| Formula | Space group | System | Method | Remark | Result | measured |
|---|---|---|---|---|---|---|
| V4GeSiN2 | P-6m2 | - | PET-OMat-S (machine-learned potential) | - | formation energy from the elements -0.78 eV atom⁻¹ | - |
| β-CsBiS2 | P21/c | - | HSE06 | - | minimum interatomic distance 2.519 Å | - |
| Ta2NbWS8 | P3m1 | neutral tungsten vacancy, 48-atom cell, from the pure elements | PET-OMat-S (machine-learned potential) | doubtful: it includes the strain energy of another functional's geometry | defect formation enthalpy ΔHf 6.08 eV | - |
| In3Se4 | R-3m | calcium-for-indium substitution (3-fold site), 1 in 12 | r2SCAN+D3(BJ) | doubtful | DOS near EF (about ±0.4 eV) 0.170 states/eV per atom | - |
| RuRhPtAl3 | Amm2 | (010) surface, 6.2 Å film | HSEsol | - | DOS near EF (about ±0.2 eV) 0.276 states/eV per atom | - |
| ZrW2MoSe7S | Pm | - | rev-vdW-DF2 | - | calculated band-gap energy 0.00 eV | - |
| In3GaN4 | P-4m2 | neutral N interstitial, 32-atom cell | r2SCAN+rVV10 | - | total spin moment per cell 1.074 μ_B; maximum site-projected spin moment 0.274 μ_B | - |
| Ni13Au3 | Amm2 | - | PBEsol | - | DOS near EF (about ±0.4 eV) 1.486 states/eV per atom; maximum site-projected spin moment 0.664 μ_B | - |
| MgZn3O4 | Pmmm | - | HSE06 | - | calculated band-gap energy 3.10 eV | Mg0.25Zn0.75O (alloy, wurtzite, P63mc): band gap 3.8 eV (film, 300 K, optical absorption) |
| Mg5ZnN4 | Pmmn | sulfur-for-nitrogen substitution (6-fold site), 1 in 16 | PBEsol | doubtful | ΔE_sub 0.23 eV | - |
| Ba2CaReO6 | Fm-3m | rubidium-for-barium substitution, 1 in 8 | r2SCAN | doubtful | ΔE_sub 2.02 eV | - |
| Mg3Ag12Al | P4/mmm | neutral Mg vacancy (site 2 of 2), 32-atom cell, from the pure elements | r2SCAN | - | defect formation enthalpy ΔHf 1.32 eV | - |
| ZrRuNiIn(110) surface | F-43m | 4.5 Å film | HSE12s | - | workfunction 4.00 eV | - |
| Cd5SSe3Te | Cm | neutral sulfur on the selenium site (site 2 of 3), 30-atom cell | HSE06 | - | calculated largest eigenvalue gap in the neighborhood of the Fermi level 0.766 eV; calculated electronic gap between occupied and empty levels 0.766 eV | - |
| NiAg5Cu6Sn4 | Pm | - | vdW-DF3-opt2 | - | DOS near EF (about ±0.4 eV) 0.310 states/eV per atom | - |
| Zr2Ti2CrN5 | I4mm | neutral Zr vacancy (site 2 of 2), 50-atom cell, from the pure elements | PBEsol | not the ground state | defect formation enthalpy ΔHf 3.36 eV | - |
| Y6ZnGeN8 | P-42m | - | HSE12s | - | calculated largest eigenvalue gap in the neighborhood of the Fermi level 1.571 eV; calculated electronic gap between occupied and empty levels 1.571 eV | - |
| MgCu2-type LaAl2 | - | gallium-for-aluminum substitution, 1 in 16 | HSE03 | - | DOS near EF (about ±0.4 eV) 0.497 states/eV per atom | - |
| ZrSe2(100) surface | Pca2_1 | 13.3 Å film | LAK | - | electron affinity (EA) 3.24 eV | ZrSe2 (P-3m1): electron affinity 5.02 eV ((001) face, photoemission threshold minus known band gap) |
| IrPdNi4Ge4Si2 | I4mm | - | vdW-DF-cx | - | formation energy from the elements -0.23 eV atom⁻¹ | - |
| rhombohedral Sb2Te3 | R-3m | Si substituting for Te (3-fold site), 4.76% Si | r2SCAN+rVV10 | - | a-axis length 4.259 Å; unit-cell parameter c 30.66 Å; average bond length at the dopant site (3 nearest neighbors) 2.712 Å; volume change per atom -2.551 % | - |
| CdAl4As4Se | R3m | - | MACE-MPA-0 (machine-learned potential) | - | lowest ω_opt(Γ) (< 0 if imaginary) 36.53 cm^-1 | - |
| NbCr2Se2S4 | Cm | - | OFR2 | - | DOS near EF (about ±0.4 eV) 0.451 states/eV per atom; spin polarization P close to the Fermi level 56.69 %; maximum site-projected spin moment 2.692 μ_B | - |
| MgCd3Po4 | I-42m | In substituting for Mg, 1 in 4 | r2SCAN | doubtful | ΔE_sub 1.24 eV | - |
| MoIr3 | P63/mmc | Zr substituting for Ir, 8.33% Zr | PBEsol | - | DOS near EF (about ±0.4 eV) 0.671 states/eV per atom | - |
| PdAgO3 | Cmmm | neutral palladium on the silver site (8-fold site), 30-atom cell, from the pure elements | r2SCAN | - | defect formation enthalpy ΔHf -0.07 eV | - |
| InSbGeTe4 | R3m | neutral antimony vacancy, 28-atom cell | HSE06 | - | calculated largest eigenvalue gap in the neighborhood of the Fermi level 0.497 eV; calculated electronic gap between occupied and empty levels 0.000 eV | - |
| RuRh7Pt4 | P-3m1 | Au substituting for Rh (site 4 of 4), 14.3% Au | PBEsol+DMFT | - | highest long-lived on-site d-electron moment in the paramagnetic (PM) phase 0.243 μ_B; largest instantaneous d-shell magnetic moment 1.613 μ_B | - |
| ilmenite-type LiNbO3 | R-3 | - | AM05 | - | calculated largest eigenvalue gap in the neighborhood of the Fermi level 3.909 eV; calculated electronic gap between occupied and empty levels 3.909 eV | LiNbO3 (phase not stated): band gap 4.19 eV (6 K, indirect, optical absorption) |
| V2O3(100) surface | C2/m | 19.9 Å film | PBEsol | - | calculated band-gap energy 0.00 eV | bulk V2O3 (phase not stated): band gap 0.66 eV (low-temperature insulating phase) |
| NiAuSn3 | P2_1/c | - | r2SCAN | - | formation energy from the elements -0.03 eV atom⁻¹ | - |
| Zn2GeTe4 | C2 | - | evGW0@PBEsol | - | calculated band-gap energy 0.71 eV | - |